r2SCAN predicts that GaAl₂SbAs₂ (I-4m2, #119) has a volume of 25 Å3/atom. PBEsol gives GaAlO₃(010) (Cc, #9) (5.6 Å film) an E_vac − E_CBM of 4.0 eV. SevenNet-0 (machine-learned potential) predicts that HfTa₄NbN₆ (Cm, #8) (remark: doubtful: the cell and its end members may not have kept one structure) has a ΔE_mix vs. C2/m HfNb₅N₆ and C2/m HfTa₅N₆ of -4.640 meV atom⁻¹. PBEsol predicts that CoCu(11-20) (P-6m2, #187) (7.4 Å film) has a magnetization M of 0.8 Bohr magnetons per atom. PBE gives MoFePtNi (P4mm) a lowest zone-center optical phonon frequency (negative if imaginary) of 109.5 cm^-1. revPBE gives MgCd₄ZnO₆ (Cm, #8) a formation energy of -1.2 eV/atom. optB88-vdW gives C54-titanium disilicide an electronic density of states near the Fermi level (within about 0.4 eV) of 0.370 states/eV per atom. PBE predicts that WGeSi(001) (C2/m, #12) (6.0 Å film) has an electronic density of states near the Fermi level (within about 0.2 eV) of 0.637 states/eV per atom. LDA predicts that Zn₃SSe₂(100) (Cmc2₁, #36) (17.6 Å film) has an IP of 6.0 eV. PBE predicts that rock-salt scandium(III) nitride(001) (Fm-3m, #225) (20.3 Å film) has a surface energy of 1.2 J/m^2. PBE predicts that the (010) surface of HfSiO4 (Cmmm) (16.3 Å film) has an IP of 7.0 eV. r2SCAN+D4 predicts that the neutral point defect v_Cl (site 1 of 3) in Na₆Cl₅Br (C2/m, #12) (36-atom cell, from the pure elements) (remark: doubtful: it includes the strain energy of another functional's geometry) has a formation energy of 5.1 eV. r2SCAN gives the (001) surface of scheelite-type NaO4I (I41/a) (8.8 Å film) an IP of 8.7 eV. AM05 gives NaLiTaNbO6 (R3) a direction-averaged hole mass m_h (harmonic mean) of 2.658 m_e and a ΔE_mix vs. R3 NaLiNb₂O₆ and R3 NaLiTa₂O₆ of 1.713 meV atom⁻¹. HSE06 predicts that a sheet of WPBr (remark: doubtful) has an E_vac − E_CBM of 2.6 eV. PBE gives the neutral point defect Nᵢ in Al (aluminium) (Fm-3m, #225) (36-atom cell, from the pure elements) (remark: doubtful: it includes the strain energy of another functional's geometry) a formation energy of -0.9 eV. PBE+U predicts that La₄CuNiO₈ (Cmmm, #65) (remark: doubtful) has an electronic density of states near the Fermi level (within about 0.4 eV) of 0.168 states/eV per atom, a spin polarization P close to the Fermi level of -16.89 % and a ΔE_mix vs. I4/mmm La₂CuO₄ and I4/mmm La₂NiO₄ of -22.97 meV atom⁻¹. HSE06@PBE gives Mg₂SSe(11-20) (R3m, #160) (6.2 Å film) a computed band gap of 3.7 eV. PET-OMAD-S (machine-learned potential) gives Sn₃Ge (Cc, #9) a volume of 28 Å3/atom. r2SCAN gives epsilon-iron monosilicide(001) (4.4 Å film) a work function φ of 4.3 eV. LDA predicts that a two-dimensional structure of LiBiCl₄ (C2/m, #12) (2 layers) has a cleavage energy of 0.2 J/m^2. PBE+D3(BJ) gives V substituting for W (site 1 of 4) in W4SSe7 (P3m1) (1 in 12) a computed width of the largest electronic gap close to E_F of 0.715 eV and a computed electronic gap between occupied and empty levels of 0.000 eV. MACE-MPA-0 (machine-learned potential) predicts that the (11-20) surface of NaNbO₃ (sodium metaniobate) (R3c, #161) (5.4 Å film) has a surface energy of 0.7 J/m^2. PET-OMAD-S (machine-learned potential) gives CuS₂ (copper disulphide) (Pnnm, #58) a volume of 16 Å3/atom. In the lab, CuS2 (P21) shows a volume of 15.46 Å³/atom (293 K, diffraction).